Computed values

tetragonal ordered HgS0.4Se0.4Te0.2 (No. 119) was studied in PET-OMAD-S+D3(BJ) (machine-learned potential), where its volume equals 27.5 Å³/atom.
Experimentally, ScS (Fm-3m) has a volume of 17.23 Å³/atom (diffraction). Within DFT-PBE, NaCl-type ScS is found to have a volume of 17.7 Å³/atom.